Mg2SnO4 in Pbam; SevenNet-l3i5 (machine-learned potential); ΔH<sub>f</sub>: -2.22 eV per atom
ordered Ge<sub>1.5</sub>Si<sub>1.5</sub>N<sub>4</sub> in C2, neutral missing Ge atom (v<sub>Ge</sub>) (site 2 of 2), 28-atom host supercell; PBE0; calculated max. energy gap near E<sub>F</sub>: 2.053 eV; calculated energy separation between the highest filled and lowest empty states: 2.004 eV; total spin moment per cell: 4 Bohr magnetons; largest atomic spin magnetic moment: 0.521 Bohr magnetons
NbTi in Cmmm; DFT-PBEsol; volume: 16.9 Å³ per atom
GeSi<sub>2</sub>N<sub>4</sub> in P2<sub>1</sub>/m, O incorporated on the N sublattice (O<sub>N</sub>) (site 3 of 4), substituted fraction x = 1/16; DFT-PBEsol; total spin moment per cell: 1 Bohr magnetons; largest atomic spin magnetic moment: 0.209 Bohr magnetons
MoCo(1 0 1) surface in P4/mmm, 17.0 Å thick film; DFT-PBEsol; N(E) within ~0.2 eV of E<sub>F</sub>: 0.874 states/eV per atom
ordered Hf<sub>0.5</sub>Ti<sub>0.5</sub>C in R-3m, Nb incorporated on the Hf sublattice (Nb<sub>Hf</sub>), doped with 14.3% niobium; DFT (r2SCAN); N(E) within ~0.4 eV of E<sub>F</sub>: 0.148 states/eV per atom
ScGe2SbTe5 in P3m1, neutral Te-on-Sb antisite, 36-atom cell, from the pure elements; SevenNet-0 (machine-learned potential) (remark: doubtful: it includes the strain energy of another functional's geometry); E<sub>form</sub>: 0.52 eV
Co<sub>4</sub>SbAs<sub>3</sub>S<sub>4</sub> in R3; hybrid DFT (HSE06); calculated bandgap energy: 1.52 eV
orthorhombic MoGe<sub>2</sub>(0 1 0) surface, 5.2 Å thick film; DFT (r2SCAN); N(E) within ~0.2 eV of E<sub>F</sub>: 0.486 states/eV per atom
tetragonal SrMoO<sub>4</sub>, neutral missing Sr atom (v<sub>Sr</sub>), 24-atom host supercell; DFT-PBE; calculated max. energy gap near E<sub>F</sub>: 3.478 eV; calculated energy separation between the highest filled and lowest empty states: 0.000 eV
kagome FeGe(10-10) surface, 5.7 Å thick film; DFT-PBE; N(E) within ~0.2 eV of E<sub>F</sub>: 0.631 states/eV per atom; spin polarization P close to the Fermi level: -42.88 %; largest atomic spin magnetic moment: 2.140 Bohr magnetons
ZnHfO<sub>3</sub> in C2/m; DFT-PBE (remark: doubtful); directional harmonic mean hole mass ⟨1/m<sub>h</sub>*⟩⁻¹: 2.610 mₑ
MgSiO<sub>3</sub>, (100)-oriented slab, around 10 Å in thickness, indices relative to the ordered structure's axes; vdW-DF2; E<sub>vac</sub> − E<sub>CBM</sub>: 3.60 eV
MgMnTe2 in P-4m2, Ca substituting for Mg, 1 in 8; MACE-MPA-0 (machine-learned potential); energy of substitution: -0.78 eV
TiOBr in Pmmn; r2SCAN+D3(BJ); volume: 17.8 Å³ per atom; vs lab value: volume = 18.77 Å³/atom (diffraction)
La<sub>3</sub>In<sub>4</sub>Cl in I4/mcm; DFT-PBE (remark: doubtful: it includes the strain energy of another functional's geometry); ΔH<sub>f</sub>: -0.86 eV per atom
α-WB in I41/amd, P substituting for B, 25% P; r2SCAN+rVV10; N(E) within ~0.4 eV of E<sub>F</sub>: 0.413 states/eV per atom
InScO<sub>3</sub>(11-20) surface in P3m1, 8.4 Å thick film; DFT-PBEsol; specific surface energy: 1.33 J m-2
ordered In<sub>0.8</sub>Al<sub>0.2</sub>P<sub>0.2</sub>As<sub>0.8</sub>(11-20) surface in R3m, 6.4 Å thick film; PBE+D3; calculated direct gap E<sub>g</sub>,dir: 0.775 eV
beta-InSe, isolated sheet, 1-layer-thick film; PBE+D3(BJ); E<sub>vac</sub> − E<sub>CBM</sub>: 4.37 eV; vs lab value: InSe (layered, R3m): electron affinity = 4.45 eV (few layers)
SnGeSb2 in I-42d, (110) surface, 11.5 Å film; DFT (LDA); E<sub>vac</sub> − E<sub>F</sub>: 4.31 eV
MgGeN<sub>2</sub>(11-20) surface in P3m1, 16.0 Å thick film; vdW-DF-C09; E<sub>vac</sub> − E<sub>CBM</sub>: 3.92 eV
ordered Sn<sub>0.5</sub>Ge<sub>0.25</sub>Si<sub>0.25</sub>O<sub>2</sub> in Cmm2, neutral missing O atom (v<sub>O</sub>) (site 3 of 4), 24-atom cell, μ<sub>i</sub> = μ<sub>i</sub>(pure element); DFT (LDA); E<sub>form</sub>: 4.47 eV
ordered NaTa<sub>0.5</sub>Nb<sub>0.5</sub>S<sub>3</sub> in R3; DFT-PBE; ΔH<sub>f</sub>: -0.93 eV per atom